Computed values

## trigonal Mg2ZnO3 [P-3m1], neutral Mg_Zn center, 48-atom cell
r2SCAN0 results
calculated width of the largest electronic gap close to E_F: 6.245 eV
calculated energy of the lowest unoccupied state relative to the highest occupied state: 6.245 eV

## tausonite (SrTiO3)
AM05 results
calculated width of the largest electronic gap close to E_F: 1.750 eV
calculated energy of the lowest unoccupied state relative to the highest occupied state: 1.750 eV
experiment: band gap 3.2 eV (powder, photoelectrochemical photocurrent spectrum)

## MoS2, neutral S_Mo center in a sheet, 36-atom cell
HSE06 results
calculated width of the largest electronic gap close to E_F: 0.924 eV
calculated energy of the lowest unoccupied state relative to the highest occupied state: 0.924 eV

## trigonal Cd2SSe [P3m1]
HSE06 results
calculated width of the largest electronic gap close to E_F: 1.679 eV
calculated energy of the lowest unoccupied state relative to the highest occupied state: 1.679 eV

## tetragonal HfThSi2O8 [I-4m2], neutral V_Si center (site 1 of 2), 36-atom cell
HSE06 results
calculated width of the largest electronic gap close to E_F: 4.751 eV
calculated energy of the lowest unoccupied state relative to the highest occupied state: 4.751 eV

## cubic Zn4TeSe3 [P-43m], neutral V_Te center, 32-atom cell
HSE06@PBE results
calculated width of the largest electronic gap close to E_F: 1.884 eV
calculated energy of the lowest unoccupied state relative to the highest occupied state: 1.884 eV

## hexagonal WMoTe4 [P-6m2]
HSE06 results
calculated width of the largest electronic gap close to E_F: 1.195 eV
calculated energy of the lowest unoccupied state relative to the highest occupied state: 1.195 eV

## NiAs-type BaO
HSE06+D4 results
calculated width of the largest electronic gap close to E_F: 3.806 eV
calculated energy of the lowest unoccupied state relative to the highest occupied state: 3.806 eV
experiment: BaO (Fm-3m): band gap 3.95 eV

## monoclinic Pb2ZrTiO6 [Pm]
B3LYP results
calculated width of the largest electronic gap close to E_F: 3.942 eV
calculated energy of the lowest unoccupied state relative to the highest occupied state: 3.942 eV

## trigonal HgCd3S3Se [P3m1], neutral S_Hg center, 32-atom cell
HSE06 results
calculated width of the largest electronic gap close to E_F: 1.519 eV
calculated energy of the lowest unoccupied state relative to the highest occupied state: 1.519 eV

## ilmenite-type LiNbO3 [R-3]
r2SCAN results
calculated width of the largest electronic gap close to E_F: 4.361 eV
calculated energy of the lowest unoccupied state relative to the highest occupied state: 4.361 eV
experiment: LiNbO3 (ferroelectric, R3c): optical gap 3.78 eV (direct, optical absorption)

## sinoite (Si2N2O), As_O center, 1 in 6
HSE06@PBE results
calculated width of the largest electronic gap close to E_F: 2.880 eV
calculated energy of the lowest unoccupied state relative to the highest occupied state: 1.897 eV
total magnetic moment per cell: 1 Bohr magnetons
max. atomic spin moment m_s: 0.304 Bohr magnetons

## trigonal WMoSeTe3 [P3m1], Cl_Te center (site 1 of 3), 1 in 12
PBE results
calculated width of the largest electronic gap close to E_F: 0.213 eV
calculated energy of the lowest unoccupied state relative to the highest occupied state: 0.000 eV

## Sb3GaSe4Te2, neutral V_Sb center (site 1 of 3) in a sheet, 20-atom cell
r2SCAN results
calculated width of the largest electronic gap close to E_F: 0.269 eV
calculated energy of the lowest unoccupied state relative to the highest occupied state: 0.000 eV

## cubic Li4Zn4As3P [P-43m], neutral V_Zn center, 24-atom cell
mBJ results
calculated width of the largest electronic gap close to E_F: 1.700 eV
calculated energy of the lowest unoccupied state relative to the highest occupied state: 0.000 eV

## monoclinic GaAlN2 [Cm], Zn_Ga center (site 1 of 2), 1 in 8
PBE results
remark: doubtful: the moment doesn't fit the electron count, so bands are partly filled on this k-mesh
calculated width of the largest electronic gap close to E_F: 2.531 eV
calculated energy of the lowest unoccupied state relative to the highest occupied state: 0.000 eV